Calculated properties

ScZnTlC2 (No. 115) by DFT-PBE -> calculated band gap 0.00 eV
TiWSn6 (C2/m) by DFT-PBEsol (remark: doubtful: it includes the strain energy of another functional's geometry) -> formation energy 0.28 eV/atom
CoNi3Ge2Si2 (Pm) by SevenNet-l3i5 (machine-learned potential) (remark: without LO-TO splitting) -> highest zone-center phonon 364 cm-1
ZrGeSiN4 (No. 6) by DFT-PBE -> electron effective mass 0.63 m_e
MoFeB2 (Pmc21), +2% biaxial strain in the (100) plane, other dimensions held by DFT-PBEsol -> mean distance to the nearest neighbour 2.004 Å, shortest distance from Mo to its first shell of neighbours 2.279 Å, longest distance from Mo to its first shell of neighbours 2.374 Å
YInGa4Al2N8 (No. 6) by PBE0@PBE -> calculated smallest direct gap 3.301 eV
fcc titanium by DFT-PBE -> density of states within about 0.2 eV of the Fermi level 1.716 states/eV per atom, mean Fermi velocity 3.385 10⁵ m/s, shear modulus (Hill average) 36.95 GPa, Young's modulus (Hill average) 99.66 GPa, elastic constant C11 134.4 GPa, elastic constant C12 97.41 GPa [observed: Ti (P63/mmc): shear modulus = 44.8 GPa (polycrystal, 298 K), Young's modulus = 106 GPa (99.8-99.9% pure)]
In2AlP2Sb (No. 107) by PET-OMat-S (machine-learned potential) (remark: without LO-TO splitting) -> highest zone-center phonon 297 cm-1
cubic Ag2O (Pn-3m), -2.4% biaxial strain in the (001) plane by PET-OMAD-S+D3(BJ) (machine-learned potential) -> volume 16.9 Å³/atom [observed: unstrained Ag2O (Pn-3m): volume = 17.98 Å³/atom (diffraction)]
Fe2Co5Ni (No. 123) by DFT-PBEsol -> formation energy 0.03 eV/atom
ZrWS4 (No. 187) by rev-vdW-DF2 (remark: doubtful) -> density of states within about 0.2 eV of the Fermi level 0.168 states/eV per atom
MnFeNi6 (No. 65), biaxial ε∥ = -1.5%, (001) plane by MEAM (force field) -> volume 11.1 Å³/atom
RuFeAl2 (No. 123) by RPBE (remark: doubtful) -> magnetic moment 0.26 μB/atom
scandium(III) telluride (No. 15) by DFT-PBEsol -> longest distance from Sc to its first shell of neighbours 3.043 Å
InGaO3 (No. 161), biaxial ε∥ = -3%, (0001) plane by HSE06@PBE -> calculated band gap 3.56 eV [observed: unstrained InGaO3 (β-Ga2O3 type, C2/m): band gap = 3.3 eV (approximate)]
CsRbTeI6 (F-43m), +1.5% uniaxial strain along [001] by DFT (LDA) -> electron effective mass 0.20 m_e